First-principles data

PBE+D3(BJ) gives rock-salt BaS [Fm-3m] a cell volume per atom of 32.4 Å3/atom. Experimentally, it has a volume of 32.58 Å³/atom (diffraction).

GGA-PBE predicts that a nanosheet of Zn4PbGe3O8 (remark: doubtful) has an EA of 2.82 eV.

TPSS gives the (10-10) surface of wurtzite BP [P63mc] (11.0 Å film) (remark: doubtful: it includes the strain energy of another functional's geometry) a surface energy γ of 1.42 J m-2.

GGA-PBE predicts that an Al-on-Si substitution (Al_Si) in cubic Co2FeSi [#225] (1/8 substitution) has a cell length a of 5.631 Å, an average nearest-neighbor distance at the 8-coordinate dopant site of 2.478 Å and a change in average atomic volume of 0.593 %.

GGA-PBEsol gives the (100) face of orthorhombic ordered NiGe0.5Si0.5 [#31] (8.4 Å thick) a computed VBM–CBM gap of 0.00 eV.

rev-vdW-DF2 gives a Zn-on-Si substitution (Zn_Si) in rhombohedral Ba3Al3SiGe2 [#155] (1/4 substitution) (remark: doubtful: it includes the strain energy of another functional's geometry) a ΔE_sub of 0.40 eV.

GGA-PBEsol predicts that a neutral vacancy on the Sn sublattice (V_Sn) (site 1 of 2) in orthorhombic ordered Sn0.75Ge0.25O2 [#65] (24-atom host supercell) has a mean outward displacement of first-shell atoms from the defect site of 0.063 Å and a maximum atomic displacement in the host lattice of 0.113 Å.

r²SCAN gives tetragonal Zr2Ga [#140] a cell length a of 6.703 Å and a lattice parameter c of 5.439 Å. When it is measured, a = 6.712, c = 5.443 Å (CuAl2 type).

r²SCAN predicts that W2MoGeSi5 [Cm] has a cell length a of 7.870 Å, a cell parameter along the b axis of 4.567 Å and a lattice parameter c of 7.901 Å.

GGA-PBEsol predicts that In2GaAs3 [Cm] has a cell volume per atom of 26.2 Å3/atom.

PBE+D3 gives a C-on-N substitution (C_N) in AlN (+0.75% biaxial strain in the (0001) plane, 1/18 doping) (remark: doubtful) a net spin magnetic moment per cell of 1 μB.

WC gives the (110) face of L10 NiFe (10.5 Å thick) a density of states N(E) averaged over approximately EF ± 0.2 eV of 0.877 states/eV per atom and a largest atomic spin magnetic moment of 2.917 μB.